Compound & Symmetry & System & Theory & Remark & Result & experimental value \\
\hline
Sc2S3 & Fddd & Sn substituting for S (site 1 of 2), 1 in 24 & DD-PBE0 & doubtful: the moment doesn't fit the electron count, so bands are partly filled on this k-mesh & computed widest DOS gap near the Fermi level EF 0.942 eV; computed gap between the highest occupied and lowest unoccupied levels 0.000 eV; net spin magnetization integrated over the cell 1 μ_B; maximum local spin moment 0.262 μ_B & undoped Sc2S3 (Fddd): band gap = 2.53 eV (powder, diffuse reflection spectroscopy) \\
ScZr2Zn6 & - & (10-10)-cut slab, about 13 Å thick ({11-20} on the underlying hexagonal axes), with Mg for the outermost Zn & HISS & - & workfunction 3.96 eV & - \\
MgY3O & R-3m & Ca substituting for Mg, 1 in 7 & DFT (LDA) & - & electronic DOS in a window of about ±0.4 eV centered on the Fermi energy 0.834 states/eV per atom & - \\
Sn2Si2Ge3 & P1 & V(Si)^{×} defect (site 3 of 4), 42-atom cell, from the pure elements & DFT-PBEsol & doubtful & E_form 2.24 eV & - \\